Computed values

formula; symmetry; system; theory; result; experiment
LuY2LaO6; Pm, #6; point defect Hf_Y (7-fold site), 1 out of 6; DFT (PBEsol); "lattice constant a 5.778 Å; lattice constant b 3.583 Å; lattice constant c 6.576 Å; mean distance from the doped site to its 7 nearest neighbours 2.187 Å; change in volume per atom -1.010 %"; -
silicon; Ia-3, #206; -; DFT (PBE); lattice constant a 6.660 Å; a = 6.636 Å (diffraction)
ordered Mg0.5Zn0.5O; P3m1, #156; -; DFT (PBEsol); "lattice constant a 3.267 Å; lattice constant c 5.130 Å"; -
Laves phase Bi2Cs; -; point defect Sn_Bi, 1 out of 16; DFT (PBE); "lattice constant a 9.818 Å; mean distance from the doped site to its 6 nearest neighbours 3.434 Å; change in volume per atom -0.105 %"; -
In2Ga2SSe3; P3m1; -; PBE+D3(BJ); "lattice constant a 3.855 Å; lattice constant c 16.19 Å"; -
MoTaS4; P-6m2, #187; point defect I_S (next to 3 Ta), 1 out of 16; PBE+D3(BJ); "lattice constant a 3.244 Å; lattice constant c 12.33 Å; mean distance from the doped site to its 3 nearest neighbours 2.811 Å; change in volume per atom 3.693 %"; -
Cd2MgS3; Cm, #8; -; r2SCAN meta-GGA; "lattice constant a 7.104 Å; lattice constant b 12.31 Å; lattice constant c 4.108 Å; density 3.912 g/cm³; mean distance to the nearest neighbour 2.478 Å; mean distance from S to its 4 nearest neighbours 2.514 Å"; -
Nb2CAs MAX phase; -; point defect B_C, x_B = 25%; r2SCAN meta-GGA; "lattice constant a 3.355 Å; lattice constant c 11.89 Å; mean distance from the doped site to its 6 nearest neighbours 2.285 Å; change in volume per atom 0.824 %"; -
ordered Ta0.5Nb0.5C; P-6, #174; point defect Pb_Ta (3-fold site), x_Pb = 16.7%; DFT (PBEsol); "lattice constant a 5.352 Å; lattice constant c 5.928 Å; mean distance from the doped site to its 3 nearest neighbours 2.638 Å; change in volume per atom 3.034 %"; -
ordered CdSe0.4Te0.6; R3m, #160; -; DFT (PBE); "lattice constant a 4.566 Å; lattice constant c 55.84 Å"; -
AlTa3C2 MAX phase; -; point defect N_C, 1 out of 16; DFT (PBE); "lattice constant a 3.100 Å; lattice constant c 19.24 Å; mean distance from the doped site to its 6 nearest neighbours 2.220 Å; change in volume per atom -0.134 %"; -
WSSe; P3m1, #156; -; PBE+D3(BJ); "lattice constant a 3.213 Å; lattice constant c 24.89 Å"; -
GeSc2Te4; I-4m2, #119; point defect Pb_Sc (site 2 of 2), x_Pb = 10%; DFT (PBE); "lattice constant a 5.959 Å; lattice constant c 11.87 Å; mean distance from the doped site to its 6 nearest neighbours 3.181 Å; change in volume per atom 2.344 %"; -
ordered In0.8Ga0.2As; Imm2, #44; -; DFT (PBE); "lattice constant a 4.312 Å; lattice constant b 21.57 Å; lattice constant c 6.096 Å; density 5.292 g/cm³; mean distance to the nearest neighbour 2.603 Å; shortest distance between two atoms 2.498 Å"; -
Ti2InLiO6; R3, #146; -; DFT (PBEsol); "lattice constant a 5.108 Å; lattice constant c 14.28 Å"; -
WMoS4; P-6m2; -; PBE+D3(BJ); "lattice constant a 3.152 Å; lattice constant c 12.12 Å; density 6.500 g/cm³; mean distance to the nearest neighbour 2.404 Å; mean distance from W to its 6 nearest neighbours 2.407 Å"; -
cadmium iodide; -; 2D sheet; DFT (PBE); "lattice constant a 4.327 Å; height between the outermost atoms 3.447 Å"; -
thallium vanadium sulfide; I-43m, #217; -; DFT (PBEsol); lattice constant a 7.431 Å; a = 7.504 Å (diffraction)
HgCaGeSb2; P-6m2, #187; -; r2SCAN meta-GGA; "lattice constant a 4.557 Å; lattice constant c 17.08 Å"; -
Al3NiCoRu; P3m1, #156; point defect Pd_Ru, x_Pd = 25%; DFT (PBE); "lattice constant a 4.141 Å; lattice constant c 5.075 Å; mean distance from the doped site to its 8 nearest neighbours 2.572 Å; change in volume per atom 0.817 %"; -
gallium arsenide; I-4m2, #119; biaxially strained by -2% in the (001) plane; DFT (PBE); "lattice constant a 3.997 Å; lattice constant c 5.868 Å"; -
ZnNaP; P4/nmm, #129; -; DFT (PBEsol); "lattice constant a 4.006 Å; lattice constant c 6.850 Å; density 3.606 g/cm³; mean distance to the nearest neighbour 2.637 Å; shortest distance between two atoms 2.473 Å"; a = 4.066 Å
AuPd; R-3m, #166; point defect Pt_Au, -0.5% (0001) biaxial strain ({111} of the parent cubic lattice), 1 out of 16 replaced; DFT (PBEsol); "lattice constant a 2.818 Å; lattice constant c 13.68 Å; mean distance from the doped site to its 12 nearest neighbours 2.795 Å; change in volume per atom -0.152 %"; -
MgHfOs2C4; P4mm; -; DFT (PBE); "lattice constant a 3.649 Å; lattice constant c 7.326 Å"; -